Benchmark for SiO2 (P1)

Density. Calculations give 1.927 g/cm³ with DFT-PBEsol, 1.903 g/cm³ with DFT-PBE, 1.941 g/cm³ with DFT-HSE06 and 1.949 g/cm³ with DFT-r2SCAN. Experiment gives 2.281 g/cm³ (α-tridymite, triclinic (pseudo-orthorhombic)).

Volume. Calculations give 16.93 Å³/atom with AM05, 17.06 Å³/atom with DFT-r2SCAN, 17.18 Å³/atom with PET-OMat-S+D3(BJ) (machine-learned potential), 17.13 Å³/atom with BLYP+D4, 16.9 Å³/atom with Vashishta (force field), 17.17 Å³/atom with SevenNet-0+D3(BJ) (machine-learned potential), 17.02 Å³/atom with PBE+D3(BJ), 17.21 Å³/atom with MACE-MPA-0+D3(BJ) (machine-learned potential), 17.26 Å³/atom with DFT-PBEsol, 17.4 Å³/atom with DFT-PBE, 17 Å³/atom with HISS, 17.13 Å³/atom with DFT-HSE06, 17.04 Å³/atom with PET-MAD-S 1.6 (machine-learned potential) and 16.89 Å³/atom with r2SCAN+D3(BJ)-ATM. Measurements give 14.74 Å³/atom (diffraction).